First-principles data

Boltzmann equation in r2SCAN gives monoclinic AlNbO₄ an off-diagonal share of the lattice thermal conductivity at 300 K from r2SCAN Boltzmann transport of 2.35 %, a ratio of largest to smallest principal lattice thermal conductivity at 300 K from the phonon Boltzmann equation at the r²SCAN level of 1.44, a lowest directional κL at 300 K (r2SCAN) of 14.7 W m⁻¹ K⁻¹, an average phonon broadening relative to mode frequency at 300 K from the BTE with the r2SCAN functional of 1.32 % and a lattice thermal conductivity (κxx + κyy + κzz)/3 at 300 K (r2SCAN, BTE) of 17.06 W m⁻¹ K⁻¹. In the lab, it shows a thermal conductivity of 2 W/(m K) (polycrystal, 90.6% dense, 298 K, laser flash with DSC heat capacity).

HSE06, on the structure from r2SCAN+U, of the electrons alone, at long wavelengths gives NaNi4(CO3)3(OH)3·3H2O in P63 a double refraction of 0.035 and a refractive index of 1.665. Measurements on it find a refractive index of 1.65 (kambaldaite, at 589 nm, in the basal plane).

Boltzmann equation in r2SCAN predicts that Cu₆ZnFe₂Ge₃S₁₂ in #82 has an average phonon broadening relative to mode frequency at 300 K from the BTE with the r2SCAN functional of 2.84 %.

r2SCAN predicts that a MgZnO₂(11-20) slab in #156 has a VBM depth below vacuum of 5.83 eV.

r2SCAN gives YPt₈As₂ in #12 a r2SCAN electron-phonon resistivity at 300 K in the lowest-resistivity direction of 34.27 uOhm cm.

r2SCAN gives Y6CN2 in C2/m a shear modulus μ of 42 GPa and an elastic modulus (E) of 107 GPa.

r2SCAN with spin-orbit coupling gives alpha-Bi₂O₂(SeO₃) a valence-band-edge spin splitting calculated with r²SCAN of 0.000 meV, a r2SCAN spin splitting at the conduction band minimum of 47 meV, a CBM k-linear spin-splitting strength (r2SCAN+SOC) of 0.37 eV Å, a Rashba character of the spin texture around the conduction band minimum in r²SCAN of 2 % and a proportion of conduction band edge spin polarization along one axis, r2SCAN meta-GGA of 63 %.

r2SCAN+rVV10 predicts that TlPdF6 in P-1 has a mass density of 6.46 g/cc.

r2SCAN gives the (100) surface of Ba2YTaO6 in I4/m a surface energy γ of 1.24 J m⁻².

HSE06 predicts that AgGaGe₂Se₆ in #9 has a calculated VBM–CBM gap of 2.21 eV. As measured, AgGaGe2Se6 (phase not stated) has an optical gap of 2.32 eV (single crystal, 100 K, photon energy at absorption coefficient 300 cm-1, optical absorption edge).

r2SCAN+rVV10, from the optical spectrum gives Bi₃SeS₃ in #11 a plasma frequency ωp of the free electrons of 4.00 eV.

r2SCAN gives Ruddlesden-Popper Sr₃Mo₂O₇ in #139 a net magnetic moment μ of 0.00 μ_B/atom.

r2SCAN predicts that HfTi₂Al₅ in #139 has a cell volume per atom of 16.4 A^3/atom.

r2SCAN gives LaMoO₄ in #14 a net magnetic moment μ of 0.00 μ_B/atom.

r2SCAN predicts that NdMoO₄ in #15 (remark: without scattering by spins) has a r2SCAN-BTE κl ∥ a at 300 K of 3.24 W m⁻¹ K⁻¹, a κ_lat,b (300 K, BTE, r2SCAN) of 2.90 W m⁻¹ K⁻¹, a κL along c at 300 K (r2SCAN-BTE) of 3.49 W m⁻¹ K⁻¹, an average LTC at 300 K excluding isotope scattering, from r2SCAN Boltzmann transport calculations of 3.36 W m⁻¹ K⁻¹ and a lattice thermal conductivity along the most conductive direction at 300 K (BTE, r2SCAN) of 3.89 W m⁻¹ K⁻¹.

r2SCAN gives MnNiP in #62 a formation energy of -0.64 eV atom⁻¹.

r2SCAN gives HfCoSn in #189 a calculated VBM–CBM gap of 0.00 eV.

HSE06 predicts that Dy₂(SeO₄)₃ in #60 has a mass density of 4.01 g/cc and an energy relative to competing phases of -64 meV per atom.

r2SCAN gives W₂Mo₅ in #166 a mass density of 12.79 g/cc, an energy relative to competing phases of 2 meV per atom, a cohesive energy of 6.30 eV atom⁻¹ and a DOS(EF) of 0.50 per eV per atom.

Boltzmann equation in r2SCAN predicts that Lu4Zr3O12 in P-1 has an off-diagonal share of the lattice thermal conductivity at 300 K from r2SCAN Boltzmann transport of 9.92 %, a ratio of largest to smallest principal lattice thermal conductivity at 300 K from the phonon Boltzmann equation at the r²SCAN level of 1.35, a lowest directional κL at 300 K (r2SCAN, phonon BTE) of 4.17 W m⁻¹ K⁻¹, an average phonon broadening relative to mode frequency at 300 K from the BTE with the r2SCAN functional of 2.44 % and a r²SCAN-calculated mean κph at 300 K of 4.92 W m⁻¹ K⁻¹.

HSE06 gives CuGa₅Se₈ in #111 a calculated Eg^dir of 1.57 eV.

r2SCANh gives RaZr₆O₁₃ in #2 a high-frequency dielectric constant of 4.08, a minimum optical phonon frequency at q = 0 of 41 cm^-1 and a wavenumber of the highest vibrational mode at the Brillouin zone center with TO–LO splitting of 810 cm^-1.

DD-r2SCANH with spin-orbit coupling gives Be2GeSiN4 in I-4 a bandgap difference (lowest direct − fundamental, DD-r2SCANH) of 0.13 eV.

r2SCAN gives a fluorite ThO₂(110) slab a surface energy γ of 1.24 J m⁻².

r2SCAN+rVV10 predicts that La₄Te₃S in #221 has a formation energy of -1.91 eV atom⁻¹.

r2SCAN+rVV10 predicts that WRu₂ in #63 has a bulk modulus B0 of 336 GPa.

perturbation theory (r2SCAN) gives Ta₂Ni₃S₈ in #55 an AMSET input high-frequency relative permittivity of 12.5.

r2SCAN+rVV10 predicts that a Tl₃AsS₃(11-23) slab in #160 has a surface energy γ of 0.30 J m⁻².

r2SCAN gives eta2-CuAl a r2SCAN electron-phonon resistivity at 300 K in the lowest-resistivity direction of 4.06 uOhm cm, a resistivity ratio of the least conductive to the most conductive direction at the r2SCAN level of 1.54, a phonon contribution to the resistivity at 77 K (Ziman formula, r2SCAN meta-GGA) of 0.56 uOhm cm, a r2SCAN phonon-limited TCR at 300 K of 0.386 % per K, a τ_Drude (300 K, r2SCAN) of 22.1 fs and a Drude plasma frequency calculated with r2SCAN of 6.81 eV.

r2SCAN+rVV10 predicts that SmSF in #129 has a mass density of 6.52 g/cc and an energy relative to competing phases of -58 meV per atom. As measured, SmSF (P4/nmm) has a density of 6.49 g/cm³ (tetragonal PbFCl type, X-ray density).

r2SCAN+rVV10 predicts that In₈As₇P in #216 has a r2SCAN-BTE κl ∥ a at 300 K of 26.64 W m⁻¹ K⁻¹, a κ_lat,b (300 K, BTE, r2SCAN) of 26.64 W m⁻¹ K⁻¹, a κL along c at 300 K (r2SCAN-BTE) of 26.64 W m⁻¹ K⁻¹, a r2SCAN BTE mean free path Λ50 at 50% thermal conductivity accumulation at 300 K of 578.1 nm, an average LTC at 300 K excluding isotope scattering, from r2SCAN Boltzmann transport calculations of 26.75 W m⁻¹ K⁻¹ and a r2SCAN BTE 4ph share of heat-carrying phonon scattering at T = 300 K of 26.0 %.

r2SCAN predicts that Mn₂SiO₄ in #62 has a net magnetic moment μ of 0.00 μ_B/atom.